Simulation summary

| crystal | space group | system | method | remark | V/N [Å³/atom] | measured |
|---|---|---|---|---|---|---|
| TaVSe5 | Pm | - | PBEsol | - | 23 | - |
| Au | Fm3̄m, cubic | - | MS2 | - | 17 | volume 16.88 Å³/atom (293 K, diffraction) |
| LaCrGe₃ | P6₃/mmc, hexagonal | -1% biaxial strain in the (0001) plane | r2SCAN+rVV10 | doubtful | 19 | unstrained LaCrGe3 (P63/mmc): volume 19.20 Å³/atom (295 K, diffraction) |
| HfTi3N4 | Cmmm | - | PBEsol | - | 10 | - |
| Co₃NiSi₈ | C2/m, monoclinic | - | PET-OMAD-S (machine-learned potential) | - | 13 | - |
| Mo₆PtAl | Pm3̄, cubic | +1.5% uniaxial strain along [111] | EAM (force field) | - | 16 | - |
| Cr₃Ag₂Se₆O₁₈ | P1̄, triclinic | - | PBE+U | - | 16 | - |
| BaAl₂HfO₆ | P4/mmm, tetragonal | - | r2SCAN | - | 10 | - |